Computed values

Q: What does r²SCAN give for a (001)-oriented surface of MnFeB3 (space group Cmcm, No. 63) (7.4 Å slab)?
A: The net moment is 0.84 μB/atom.

Task: estimate the r²SCAN result for the (010) surface of Cr5Al (space group Cmmm) (12.1 Å film) (remark: doubtful).
Answer: net moment 0.52 μB/atom

Task: estimate the BEEF-vdW result for SrMoF6 (space group I4/m, No. 87).
Answer: net moment 0.25 μB/atom

Task: estimate the r²SCAN result for RhNi2Pt2 (space group C2/m, No. 12).
Answer: net moment 0.68 μB/atom

Q: What does rev-vdW-DF2 give for a (100)-oriented surface of HfMn4As2 (space group P4_2/mnm, No. 136) (10.4 Å slab) (remark: doubtful)?
A: The net moment is 0.39 μB/atom.

Task: estimate the HSE result for the (010) surface of CaMnF6 (space group C2/m) (5.7 Å film).
Answer: net moment 0.38 μB/atom

Q: What does MS0 give for hexagonal Ni3In?
A: The net moment is 0.36 μB/atom.

Q: What does HSE give for a (110)-oriented surface of CoNi2Sn4 (space group C2/m, No. 12) (3.8 Å slab) (remark: doubtful)?
A: The net moment is 0.30 μB/atom.

Q: What does GGA-PBEsol give for Hf2TaNbCr2N6 (space group C2)?
A: The net moment is 0.33 μB/atom.

Task: estimate the HSE result for SrAgVTe3 (space group P2_1/m, No. 11).
Answer: net moment 0.33 μB/atom

Task: estimate the LAK result for Co2FeSi (space group Fm-3m, No. 225).
Answer: net moment 1.50 μB/atom
When it is measured, the saturation moment per atom is 1.48 μB (1.8 K, SQUID magnetometry).

Q: What does HSE give for a (110)-oriented surface of Co4Pt5Ni (space group P4/mmm, No. 123) (5.7 Å slab) (remark: doubtful: the cells may be in different spin or electronic states, so their differences needn't come from the stated change)?
A: The net moment is 1.24 μB/atom.

Task: estimate the GGA-PBEsol result for a (11-20)-oriented surface of FrCrSe2 (space group R-3m, No. 166) (5.8 Å slab).
Answer: net moment 0.75 μB/atom

Q: What does PBEsol+SOC give for a (001)-oriented surface of CuZn2P2O8 (space group P-1, No. 2) (6.1 Å slab)?
A: The net moment is 0.08 μB/atom.

Task: estimate the HSE result for the (110) surface of Ti5Zn4Al (space group P4/mmm) (7.9 Å film) (remark: doubtful).
Answer: net moment 0.65 μB/atom

Q: What does r²SCAN give for Mn4Fe3CoAl4 (space group I4mm, No. 107) (remark: doubtful: the cell isn't fully relaxed)?
A: The net moment is 1.85 μB/atom.

Task: estimate the r²SCAN result for a (001)-oriented surface of SmOF (space group Pnma, No. 62) (6.8 Å slab) (remark: doubtful: the cell isn't fully relaxed).
Answer: net moment 1.67 μB/atom

Q: What does r²SCAN give for the (100) surface of V2MnPd8 (space group C2/m) (13.2 Å film)?
A: The net moment is 0.81 μB/atom.

Q: What does HSEsol give for the (010) surface of VInF3 (space group C2/m) (8.0 Å film)?
A: The net moment is 0.50 μB/atom.

Q: What does optB88-vdW give for Tl2ReCl2Br4 (space group C2/m, No. 12) (remark: not the ground state)?
A: The net moment is 0.33 μB/atom.

Task: estimate the HSE result for Np4AsP3 (space group Im-3m, No. 229).
Answer: net moment 1.93 μB/atom

Task: estimate the HSE result for the (101) surface of CoPt5Cu4 (space group P4/mmm) (10.8 Å film) (remark: doubtful: the cells may differ in a second way, such as a distortion that only some of them made, so their differences needn't come from the stated change).
Answer: net moment 0.28 μB/atom

Q: What does TASK give for Hf3VSe6Te2 (space group Pm, No. 6)?
A: The net moment is 0.11 μB/atom.

Task: estimate the r²SCAN result for Fe3Al4 (space group C2/m, No. 12).
Answer: net moment 0.84 μB/atom